Calculations on an atomically thin sheet of ordered GaSe0.625S0.375 (space group Cm, monoclinic) (1 monolayer) with PBE+D3(BJ) (remark: doubtful) yield a valence band maximum below the vacuum level of 6.02 eV.

With MS2, we obtain for a (10-10)-oriented surface of wurtzite aluminum phosphide (13.5 Å thick) a valence band maximum below the vacuum level of 5.97 eV.

With HSE06@PBE, we obtain for a (11-20)-oriented surface of AlInO3 (space group R3c, rhombohedral) (5.2 Å thick) a valence band maximum below the vacuum level of 7.65 eV.

With DFT-PBEsol, we obtain for a (010)-oriented surface of Sc2TiSiO7 (space group Cm, monoclinic) (4.3 Å thick) a valence band maximum below the vacuum level of 5.34 eV.

Calculations on a (11-20)-oriented surface of MgS2 (space group R-3m, rhombohedral) (21.9 Å thick) with DFT (LDA) yield a valence band maximum below the vacuum level of 5.17 eV.

With MS2, we obtain for a (11-20)-oriented surface of rhombohedral germanium telluride (6.3 Å thick) a valence band maximum below the vacuum level of 5.11 eV.

With DFT-PBEsol, we obtain for a (010)-oriented surface of CsBaI3 (space group Pnma, orthorhombic) (10.5 Å thick) a valence band maximum below the vacuum level of 5.81 eV.

With DFT-PBE, we obtain for a (100)-oriented surface of In3Ga2AlP6 (space group C2, monoclinic) (18.0 Å thick) a valence band maximum below the vacuum level of 5.26 eV.

Experiment gives SiO2 (amorphous) an ionisation energy of 9.4 eV. With DFT-PBE, we obtain for a (110)-oriented surface of orthorhombic tridymite (silica) (space group C222_1, orthorhombic) (8.8 Å thick) a valence band maximum below the vacuum level of 7.16 eV.

Experiment gives TiO2 (P42/mnm) an ionisation energy of 7.36 eV (single crystal, (001) face, photoelectron spectroscopy). With DFT-PBEsol, we obtain for the (001) surface of TiO2(B) (space group C2/m) (6.3 Å film) a valence band maximum below the vacuum level of 6.93 eV.

Calculations on a (100)-oriented surface of Cd3STe2 (space group I-4m2, tetragonal) (9.1 Å thick) with HSE06@PBE yield a valence band maximum below the vacuum level of 5.82 eV.

With DFT-PBE, we obtain for a (100)-oriented surface of KMgSb (space group P4/nmm, tetragonal) (19.4 Å thick) a valence band maximum below the vacuum level of 3.64 eV.